First-principles data

Crystal & Symmetry & System & experiment & Theory & Remark & Result \\
\hline
Mg2AgInSe4 & I-42m & +1.5% biaxial strain in the (100) plane & - & r²SCAN & - & average volume per atom 27.4 Å³ per atom \\
Zr2B & R-3m & - & - & r²SCAN & - & average volume per atom 17.0 Å³ per atom \\
ordered CGe0.5Si2.5 & P3m1 & - & - & r²SCAN & - & volumetric mass density 3.286 g/cm3; mean distance to the closest neighbouring atom 2.056 angstrom; a-axis length 3.437 angstrom; lattice constant c 11.71 angstrom; average of the 4 shortest interatomic distances from the C site 2.023 angstrom \\
ZrCoGe2 & P4/nmm & - & - & r²SCAN+rVV10 & - & average volume per atom 15.8 Å³ per atom \\
MoNbAl2 & P4/mmm & on the lattice of TiNbAl2 & - & HSE06 & doubtful & mean Fermi speed 5.409 10⁵ m/s \\
CaRhP & P-6m2 & - & - & PET-OMat-S (machine-learned potential) & - & B0 93 GPa \\
SrZnO2 & R-3m & - & - & r²SCAN+D4 & - & average electron effective mass 0.54 mₑ \\
CuAu-type CuGaSe2 & - & - & - & PET-OMAD-S+D3(BJ) (machine-learned potential) & - & lowest Γ-point phonon frequency excluding acoustic modes (imaginary reported as negative) 59.57 1/cm \\
ZrWSn2Se4S4 & P-1 & - & - & BEEF-vdW & - & density of states within about 0.4 eV of the Fermi energy 0.449 states/eV per atom \\
rhombohedral BaTiO3 & - & +0.8% biaxial strain in the (11-20) plane & unstrained BaTiO3 (R3m): volume 12.84 Å³/atom (diffraction) & GGA-PBEsol & - & average volume per atom 12.9 Å³ per atom \\
In4Cu4BiSb3 & P-43m & - & - & GGA-PBEsol & - & lowest Γ-point phonon frequency excluding acoustic modes (imaginary reported as negative) 51.21 1/cm \\
Heusler ZrPd2Al & Fm-3m & +3% biaxial strain in the (001) plane & - & HSE06 & doubtful: the k-mesh, or the interpolation on it, may be too coarse & density of states within about 0.2 eV of the Fermi energy 0.504 states/eV per atom \\
Ba2CN2BrI & Cm & - & - & GGA-PBEsol & - & computed energy band gap 3.85 eV \\
Ca2SeF2 & I4/mmm & - & - & LDA & without LO-TO splitting & highest Γ-point phonon frequency 380 1/cm \\
AlSiS & R-3m & - & - & PBEsol on HSE06 bands with spin–orbit coupling & - & isotropic average of the electron mobility at room temperature 55.19 cm²/Vs; ab-plane electron mobility μe at room temperature 60.11 cm²/Vs; μe,∥c (300 K) 45.34 cm²/Vs; hole mobility at room temperature averaged over x, y and z 84.95 cm²/Vs; in-plane (ab) hole mobility at room temperature 127.4 cm²/Vs; c-axis hole mobility at room temperature 0.000 cm²/Vs \\
MgTiIrGa & F-43m & on the lattice of MgTiIrAl & - & LDA & - & computed Eg^dir 1.167 eV \\
HfZrTiSe6 & P3m1 & - & - & LDA & doubtful: it includes the strain energy of another functional's geometry & formation energy -1.25 eV per atom \\
FrCu3S2 & P-3m1 & - & - & LDA (VWN) & - & computed Eg^dir 1.695 eV \\
Al3P2N & I-4m2 & - & - & WC & - & formation energy -0.67 eV per atom \\
WF3 & C2/m & +2.4% biaxial strain in the (001) plane & - & rVV10 & - & energy difference ΔE with respect to the unstrained lattice 12.71 meV atom⁻¹; mean in-plane stress σ∥ (positive = tensile) 6.622 GPa \\
Na4RaP2 & R-3m & -2% uniaxial strain along [1-100] & - & N12-SX & - & average volume per atom 25.3 Å³ per atom \\
Pt3Mg & Cmmm & - & - & GGA-PBEsol & - & lowest Γ-point phonon frequency excluding acoustic modes (imaginary reported as negative) 80.14 1/cm; total EPC strength λ 0.262; electronic mean free path at room temperature 11.61 nm \\
Be2SnSiAs4 & I-4 & -0.8% biaxial strain in the (110) plane & - & HISS & - & lowest Γ-point phonon frequency excluding acoustic modes (imaginary reported as negative) 106.8 1/cm \\
Zn2GaAl & C2/m & - & - & rMS-RPBEl & - & formation energy 0.02 eV per atom \\